Simulation summary

* beta-gallium oxide(100), 18.2 Å film: PBE0@PBE VBM depth below vacuum 8.8 eV
* Sn₂PtS₃Se₃ in Cm, nanosheet, 1 layer: r²SCAN (remark: doubtful) VBM depth below vacuum 5.9 eV
* WMoSe₄ in Pmmn, nanosheet, 3 layers: PBE+D3(BJ) VBM depth below vacuum 4.9 eV
* MgZnSe₂(112̄0) in P3m1, 8.3 Å film: HSE06+D4 VBM depth below vacuum 6.7 eV
* YLuO₃(112̄0) in P3m1, 7.3 Å film: PBE VBM depth below vacuum 4.4 eV
* calcium hydride chloride (CaHCl) in P6₃/mmc, (112̄0) facet, 5.8 Å film: PBE+D3(BJ) VBM depth below vacuum 4.6 eV
* WMoS₄ in Pm, nanosheet, 2 layers: HSE06@PBE (remark: doubtful) VBM depth below vacuum 5.6 eV
* 3R-molybdenum diselenide, nanosheet, 4 layers: LDA (remark: doubtful) VBM depth below vacuum 5.2 eV
* anti-CdCl2-type Cs2O in R-3m, (11-20) surface, 10.3 Å film: PBEsol VBM depth below vacuum 2.3 eV
* MgScAlO4 in R3m, (11-20) surface, 8.1 Å film: LDA VBM depth below vacuum 6.0 eV
* Sc4InN5 in C2/m, (100) surface, 18.4 Å film: r2SCAN+D3(BJ) VBM depth below vacuum 3.3 eV
* indium monosulfide (InS) in P6₃/mmc, nanosheet, 4 layers: optB86b-vdW VBM depth below vacuum 6.1 eV
* magnesium metagermanate ilmenite(0001), 13.9 Å film: PBEsol VBM depth below vacuum 5.8 eV
* CuPt-ordered InAlP2 in R3m, (11-20) surface, 8.0 Å film: PBEsol VBM depth below vacuum 5.6 eV
* ramsdellite manganese dioxide(001) in Pnma, 9.3 Å film: PW91 (remark: not the ground state) VBM depth below vacuum 6.4 eV
* ZrPt₂Se₃Te₃ in Cm, nanosheet, 2 layers: rev-vdW-DF2 (remark: doubtful) VBM depth below vacuum 4.7 eV
* YSc₂N₃(010) in Immm, 9.3 Å film: LDA VBM depth below vacuum 3.3 eV
* In₄AlP₂As₃(100) in C2, 18.7 Å film: PBE VBM depth below vacuum 4.3 eV
* CaZnO₂(112̄0) in R3̄m, 4.8 Å film: PBEsol VBM depth below vacuum 4.0 eV
* Sc₃Al₂N₅(100) in C2/m, 8.8 Å film: PBE VBM depth below vacuum 4.8 eV
* CdZn4S5 in R3m, (11-20) surface, 7.7 Å film: PBE VBM depth below vacuum 6.0 eV
* GST124 (GeSb₂Te₄) in R3m, nanosheet, 1 layer: rev-vdW-DF2 (remark: doubtful) VBM depth below vacuum 4.8 eV
* SnGe₃(112̄0) in P3m1, 8.3 Å film, hydrogen-capped: r²SCAN VBM depth below vacuum 4.8 eV
* cubic zinc sulfide(110), 3.8 Å film: PBE0@PBE VBM depth below vacuum 7.3 eV [experimental value: ionisation energy 7.5 eV ((110) face, photoemission)]